Computed values

We ran vdW-DF-cx on monoclinic AuYS2 in P2/m, no. 10 (remark: doubtful: it includes the strain energy of another functional's geometry) and found that its E_f is -1.31 eV atom⁻¹.

We ran DFT (PBEsol) on trigonal CdMgSSe in P3m1, no. 156 (P = 1.5 GPa) and found that its (V − V0)/V0 is -2.553 %.

We ran DFT (PBEsol) on lithium niobate-type ZnGeO3 (remark: without LO-TO splitting) and found that its ω_max(Γ) is 714 1/cm.

When RhNiZn2 in P4/mmm is calculated with DFT (PBEsol), the K0 is 187 GPa.

When InMnGaF6 in P312 is calculated with HSE06 hybrid DFT, the lowest zone-centre optic mode frequency (negative when imaginary) is 47.82 1/cm.

We ran BLYP on hexagonal NiAlP in P6_3/mmc, no. 194 (remark: doubtful: it includes the strain energy of another functional's geometry) and found that its E_f is -0.16 eV atom⁻¹.

When orthorhombic VNb2TiN4 in Pmm2, no. 25 is calculated with mBEEF, the E_f is -1.28 eV atom⁻¹.

We ran DFT (PBEsol) on rhombohedral Zn3Be2Se4Te in R3m, no. 160 (remark: without LO-TO splitting) and found that its ω_max(Γ) is 541 1/cm.

When hexagonal TiAs in P-6m2, no. 187 ((0001) plane strained biaxially by -3%) is calculated with AM05, the DOS near EF (about ±0.2 eV) is 1.158 states/eV per atom, the average electron speed at the Fermi level is 2.350 10⁵ m/s, the DOS spin polarization near EF is -19.98 %, the max. atomic spin moment ms is 0.351 μ_B, the energy difference ΔE with respect to the unstrained lattice is 13.95 meV/atom and the mean in-plane stress (negative in compression) is -4.007 GPa.

When rhombohedral MoKCl6 in R-3, no. 148 is calculated with DFT (PBEsol) (remark: without LO-TO splitting), the ω_max(Γ) is 359 1/cm.

We ran DFT (PBEsol) on hexagonal MoSc2B6 in P6/mmm, no. 191 and found that its DOS near EF (about ±0.2 eV) is 0.140 states/eV per atom, its arithmetic mean of the Voigt and Reuss shear moduli is 234.9 GPa, its E_VRH is 532.6 GPa, its elastic constant C11 is 599.8 GPa, its elastic constant C12 is 48.89 GPa and its elastic constant C13 is 124.3 GPa.

We ran MN12-L on hexagonal LaTeF in P-6m2, no. 187 and found that its calculated min. direct gap is 1.021 eV.

When tetragonal HgPtTi in P4/nmm, no. 129 is calculated with DFT-LDA, the atomic volume is 16.5 A^3/atom.

When monoclinic Cd2Pb2SSe3 in Pm, no. 6 is calculated with HSE06 hybrid DFT, the E_f is -0.60 eV atom⁻¹.

We ran DFT-LDA on trigonal Al3PAs2 in P3m1, no. 156 ((0001) plane strained biaxially by +1.6%) and found that its energy difference ΔE with respect to the unstrained lattice is 5.840 meV/atom and its mean in-plane stress (negative in compression) is 2.660 GPa.

We ran MACE-MPA-0 (machine-learned potential) on ZrNb2Al2 in P4/mbm and found that its E_f is -0.30 eV atom⁻¹.

We ran MACE-MPA-0 (machine-learned potential) on LaPdGaAl2 in Imm2 (remark: without LO-TO splitting) and found that its ω_max(Γ) is 300 1/cm.

When tetragonal Ni2RhZr3 in P4/mmm, no. 123 is calculated with r²SCAN+rVV10, the atomic volume is 16.6 A^3/atom.

We ran HSE06 hybrid DFT on rhombohedral SnCaAg2Cl6 in R3, no. 146 and found that its calculated min. direct gap is 4.545 eV and its directionally averaged hole effective mass (harmonic mean) is 2.312 m_0.

We ran DFT (PBEsol) on orthorhombic VScO4 in Cmcm, no. 63 and found that its K0 is 87 GPa. In the lab, VScO4 (zircon, I41/amd) shows a bulk modulus of 178 GPa (300 K, high-pressure powder XRD).

When trigonal Cs3H2Br in P-3m1, no. 164 is calculated with r2SCAN meta-GGA, the εs is 7.3.

When tetragonal Sc2CuAsS2 in I-4m2, no. 119 is calculated with N12, the K0 is 68 GPa.

When monoclinic InCd2NaSe3S in Cm, no. 8 (using the NaCd2GaSe3S cell parameters) is calculated with r2SCAN meta-GGA, the calculated band-gap energy is 1.61 eV.

We ran DFT (PBEsol) on Rh and found that its atomic volume is 13.5 A^3/atom. Measurements on it find a volume of 13.75 Å³/atom (diffraction).